First-principles data

Task: estimate the PET-OMat-S (machine-learned potential) result for monoclinic Ga8ScSr (C2/m, #12) (remark: without LO-TO splitting).
Answer: top optical phonon 237 cm⁻¹

Q: What does DFT (PBE) give for orthorhombic AsGaInSb (Pmm2, #25) (-2.4% (001) biaxial strain) (remark: without LO-TO splitting)?
A: The top optical phonon is 222 cm⁻¹.

Q: What does SevenNet-l3i5 (machine-learned potential) give for monoclinic CdMgO4Zn2 (Pm, #6) (remark: without LO-TO splitting)?
A: The top optical phonon is 530 cm⁻¹.

Q: What does DFT (PBE) give for cubic GeScTl (F-43m, #216) (remark: without LO-TO splitting)?
A: The top optical phonon is 154 cm⁻¹.

Task: estimate the PET-OMAD-S (machine-learned potential) result for rhombohedral C6Si5Zr (R3, #146) (remark: without LO-TO splitting).
Answer: top optical phonon 855 cm⁻¹

Task: estimate the DFT (PBE) result for alpha-Sn (Fd-3m) (remark: without LO-TO splitting).
Answer: top optical phonon 174 cm⁻¹
In experiments on Sn (diamond cubic (alpha-Sn), Fd-3m), the highest zone-centre phonon is 198 cm⁻¹ (film, 300 K, Raman spectroscopy).

Task: estimate the PET-OMat-S (machine-learned potential) result for trigonal CoCuSe2 (P3m1, #156) (remark: not the ground state; without LO-TO splitting).
Answer: top optical phonon 253 cm⁻¹

Task: estimate the PET-OMat-S (machine-learned potential) result for rutile HfO2 (P42/mnm) (remark: without LO-TO splitting).
Answer: top optical phonon 775 cm⁻¹
Experimentally, HfO2 (monoclinic, P21/c) has a highest zone-centre phonon of 774 cm⁻¹ (highest Raman-active mode, Raman spectroscopy).

Q: What does DFT (PBE) give for trigonal AlAsIn2Sb2 (P3m1, #156) (pressurized to 6 GPa) (remark: without LO-TO splitting)?
A: The top optical phonon is 371 cm⁻¹.

Q: What does PBE+D3(BJ) give for orthorhombic MoSe4W (Pmmn, #59) ([010] axis strained uniaxially by +1%) (remark: without LO-TO splitting)?
A: The top optical phonon is 338 cm⁻¹.

Q: What does SevenNet-l3i5 (machine-learned potential) give for orthorhombic AuLa (Cmcm, #63) (pressurized to 2 GPa) (remark: without LO-TO splitting)?
A: The top optical phonon is 111 cm⁻¹.

Task: estimate the DFT (PBE) result for GaP (F-43m) (on the lattice of InP) (remark: without LO-TO splitting).
Answer: top optical phonon 251 cm⁻¹
In the lab, unstrained GaP (zinc blende, F-43m) shows a highest zone-centre phonon of 367 cm⁻¹ (Raman spectroscopy).